DFT results

| Formula | Symmetry | System | experiment | Theory | Remark | Result |
|---|---|---|---|---|---|---|
| Pt$_2$RbSe$_3$ | R$\bar{3}$m, #166 | - | - | r²SCAN+rVV10 | - | volumetric mass density 7.52 g cm⁻³; decomposition energy (negative if stable) -42 meV/atom; cohesive energy 4.26 eV/atom |
| Heusler YAu2In | Fm-3m | (110) surface | - | r2SCAN | - | surface energy 1.0 J m-2 |
| Cu$_2$O$_7$Sr$_3$ | I4/mmm, #139 | - | - | r2SCAN | - | volume per atom 12 Å³/atom |
| Cs2NaLaH6 | Fm-3m | - | - | PBE | - | magnetization M 0.0 μ_B/atom |
| ordered Sn$_{0.1}$Ge$_{0.9}$ | I$\bar{4}$, #82 | - | Sn0.1Ge0.9 (alloy, Fd-3m): smallest direct gap 0.53 eV (film, 59 nm, 82 K, photovoltage spectroscopy) | HSE06 | - | computed minimum direct energy gap 0.50 eV |
| Ta6OsSi2 | C2/c | - | - | PBE | - | volumetric mass density 14.62 g cm⁻³; decomposition energy (negative if stable) 73 meV/atom; cohesive energy 7.80 eV/atom; density of states at the Fermi level 0.77 per eV per atom |
| CoTa$_2$V$_3$ | P6$_3$/mmc, #194 | - | - | r2SCAN | - | magnetization M 0.0 μ_B/atom |
| Li2AgF4 | P21/c | double counting: following, kelvin: 600 | - | PBEsol+DMFT at 600 K, paramagnetic | - | DMFT gap in the paramagnetic phase 3.7 eV; largest dynamically screened local magnetic moment along a single axis in the paramagnetic phase (DMFT) 0.9 μB; largest DMFT instantaneous on-site magnetic moment (z component) 0.95 μB |
| Cl$_2$NNb | P2$_1$/m, #11 | - | - | r²SCAN+rVV10 | - | magnetization M 0.0 μ_B/atom |
| Cd$_3$CsK$_2$P$_3$ | P6$_3$/mcm, #193 | - | - | HSE06 | - | computed minimum direct energy gap 0.97 eV |
| FeLiNi$_3$O$_5$ | Cm, #8 | - | - | r²SCAN+U | - | computed minimum direct energy gap 2.47 eV |
| Na2Ca2NCl3 | R-3m | - | - | r2SCAN | - | bulk modulus K 46 GPa |
| Sr2CrTaO6 | Fm-3m | - | - | r2SCAN | - | ΔH$_f$ -3.2 eV/atom |
| Au$_3$S$_3$Sb | R3c, #161 | - | - | HSE06 | - | computed minimum direct energy gap 2.31 eV |
| Rb2Ni5Se5 | I4/m | - | - | r2SCAN | the magnetic order is undecided | largest atom-resolved magnetic moment 0.95 μB; magnetisation μ$_{0M}$ 0.26 T; magnitude of the spin polarization at the Fermi level 45 %; energy advantage of parallel spin alignment over the best alternative arrangement 2 meV per magnetic atom |
| mercury(II) telluride | C2/c, #15 | - | HgTe (phase not stated): band gap 0.0 eV (zero-gap material) | HSE06 | - | computed band gap 1.2 eV |
| CeVGe3 | P63/mmc | - | - | r2SCAN | - | volumetric mass density 7.27 g cm⁻³; decomposition energy (negative if stable) -31 meV/atom; cohesive energy 4.64 eV/atom; density of states at the Fermi level 0.38 per eV per atom |
| Hg$_2$SiTe$_4$ | I$\bar{4}$2m, #121 | - | - | r²SCAN+rVV10 | - | magnetization M 0.0 μ_B/atom |
| vanadyl molybdate | P4/n, #85 | - | - | r2SCAN | - | volumetric mass density 4.00 g cm⁻³; decomposition energy (negative if stable) 2 meV/atom; cohesive energy 5.82 eV/atom |
| hexagonal Ge2Sb2Te5 | P-3m1 | - | formation enthalpy -96.16 kJ/mol (layered tetradymite-like, 298 K, silver-saturated, extrapolated from 455-505 K, EMF of galvanic cells) | vdW-DF3-opt2 | - | ΔH$_f$ -0.1 eV/atom |
| spinel Cr$_2$Se$_4$Zn | - | u: 4.6, double counting: following, kelvin: 600 | Cr2Se4Zn (spinel, Fd-3m): optical gap 1.28 eV (optical measurement) | PBEsol+DMFT at 600 K with U = 4.6 eV, paramagnetic | - | DMFT gap in the paramagnetic phase 1.0 eV; largest dynamically screened local magnetic moment along a single axis in the paramagnetic phase (DMFT) 3.2 μB; largest DMFT instantaneous on-site magnetic moment (z component) 3.42 μB |
| MnO$_6$RbTi$_2$ | Immm, #71 | - | - | r2SCAN | - | volumetric mass density 3.94 g cm⁻³; decomposition energy (negative if stable) 43 meV/atom; cohesive energy 5.84 eV/atom |
| vanadium trichloride | P6$_3$/mcm, #193 | - | VCl3 (R-3): density 2.87 g/cm³ (X-ray density), cohesive energy 3.76 eV per atom (heats of formation) | r²SCAN+rVV10 | - | volumetric mass density 2.77 g cm⁻³; decomposition energy (negative if stable) 38 meV/atom; cohesive energy 3.88 eV/atom |
| Ra3SeF4 | R-3m | - | - | r²SCANh | - | ΔH$_f$ -3.6 eV/atom |